Simulation summary

C11b Cr₂Al, silicon at the chromium position, 1 in 18; MACE-MPA-0 (machine-learned potential); substitution energy 0.09 eV
Sc₃HfZr₂Ru₃Ir₃ (Imm2); r2SCAN; transverse speed of sound in a polycrystal 2.849 km/s; elastic Debye temperature 368.8 K
Cs₂Rb₂RhO₄ (Cm); WC; magnetic moment 0.33 μB per atom
Hf₂Cr₃Si (P6₃/mmc); LDA; density of states within about 0.4 eV of the Fermi level 0.855 states/eV per atom
HfSeTe (Pm), sheet, 1 layer; r2SCAN+D3(BJ); mean distance to the nearest neighbour 2.742 Å; height between the outermost atoms 3.641 Å; lattice constant a 3.867 Å; lattice constant b 6.691 Å
Fe₂Co₃, film, in (0001) orientation,, about 10 Å thick ({111} on the underlying cubic axes), with Ni for the outermost Fe; BEEF-vdW; density of states within about 0.2 eV of the Fermi level 1.167 states/eV per atom; spin polarisation near the Fermi level -75.26 %; largest spin moment on one atom 1.744 μB
Rh₂PdCu₉ (P4/mmm), nickel at the copper position (site 3 of 4), 1 in 36; PBEsol; density of states within about 0.4 eV of the Fermi level 0.787 states/eV per atom
Nb₁₂InAl₃ (Pmmm), neutral aluminum vacancy (site 2 of 2), 32-atom cell; r2SCAN; density of states within about 0.4 eV of the Fermi level 1.160 states/eV per atom
iridium (R3̄m), (0001) slab, 13.3 Å film; PBEsol; calculated band gap 0.00 eV; vs experimental value: bulk Ir (Fm-3m): band gap 0 eV (a metal, no gap)
NaHgPS4 (I-4), (100) surface, 6.3 Å film; PBEsol; electron affinity 3.48 eV
Sc₄Pt₂AgZn (R3̄m); PBEsol; volume 17.8 Å³ per atom
Au₄Ag₅In, film, in (100) orientation,, about 7 Å thick (on the ordered crystal's own axes), with Pt for the outermost Ag; PBEsol (remark: doubtful); density of states within about 0.2 eV of the Fermi level 0.277 states/eV per atom
InGeTe3 (R-3), sheet, 2 layers; r2SCAN+D3(BJ); ionization energy 5.51 eV
Cr₃CN (Cmcm), (1 1 0) slab, 7.9 Å film; r2SCAN; surface energy 2.72 J/m²
AlSiP₃ (Pnma), (0 0 1) slab, 6.1 Å film; HSE03; electron affinity 3.77 eV
PdZn₂F₆ (P3̄1m), neutral native palladium interstitial, 27-atom cell; PBEsol (remark: doubtful: a missing or small moment may come from starting with too little spin, or none); density of states within about 0.4 eV of the Fermi level 0.300 states/eV per atom
CaPd₂Sn (P6₃/mmc), neutral calcium vacancy, 32-atom cell, from the pure elements; PBEsol; formation energy 3.16 eV
Ba2LaTaO6 (R-3), Mn substituting for Ta, 1 in 4; PBEsol+U; net spin moment of the cell 3.996 μB; largest spin moment on one atom 3.036 μB
TiTa₃Nb₂C₃ (P3m1), neutral carbon vacancy (site 1 of 3), 36-atom cell, from the pure elements; PBEsol; formation energy 3.08 eV
Ca₃CrN₃ (Cmcm), neutral chromium vacancy, 28-atom cell, from the pure elements; PBEsol; formation energy 4.20 eV
Sc₃Hf₂NbN₆ (C2/m); SevenNet-l3i5 (machine-learned potential); formation energy -1.81 eV per atom
In₆GaP₆Sb (Cm), neutral gallium-on-indium antisite defect (site 1 of 6), 42-atom cell, from the pure elements; PET-OMAD-S (machine-learned potential); formation energy -0.24 eV
Sc₂Nb₂Fe₂SiGe₃ (Cm); PBEsol; formation energy -0.64 eV per atom
Mg₃La₂Zn₃ (R3m), neutral zinc vacancy (site 1 of 3), 32-atom cell; r2SCAN+SOC; density of states within about 0.4 eV of the Fermi level 0.436 states/eV per atom
HBiSe₂O₆ (Cmc2₁); HSE06+D3(BJ) (remark: doubtful); hole mass (harmonic mean over directions) 2.608 m_e
LaPt₆Ga₄ (P6̄m2), lithium at the gallium position (9-fold site), 1 in 12; HISS; density of states within about 0.4 eV of the Fermi level 0.311 states/eV per atom
Ca₃SeC₃ (P6̄m2), (112̄0) slab, 6.1 Å film; sX-LDA; calculated band gap 0.32 eV
WPt₂Ni, film, in (100) orientation,, about 10 Å thick ({110} on the underlying tetragonal axes), with Co for the outermost Ni; r2SCAN; magnetic moment 0.17 μB per atom
TiMn4Te4 (I4/m); PBEsol (remark: doubtful); density of states within about 0.4 eV of the Fermi level 0.818 states/eV per atom; spin polarisation near the Fermi level -8.01 %; largest spin moment on one atom 2.608 μB; energy of mixing from Ti5Te4 and Mn5Te4 in the I4/m structure 3.837 meV/atom
Hf₂V₂C₃ (C2/m), yttrium at the hafnium position, 1 in 10; r2SCAN; lattice constant a 10.78 Å; lattice constant b 3.166 Å; lattice constant c 5.283 Å; mean distance from the doped site to its 5 nearest neighbours 2.401 Å; change in volume per atom 1.470 %
L12 Fe₃Pt, iridium at the platinum position, 1 in 8; HSE06; density of states within about 0.4 eV of the Fermi level 0.344 states/eV per atom; spin polarisation near the Fermi level -50.56 %; net spin moment of the cell 78.68 μB; largest spin moment on one atom 3.316 μB
Ca₂TiPt₃Si₄ (P4̄m2); TM; density of states within about 0.4 eV of the Fermi level 0.472 states/eV per atom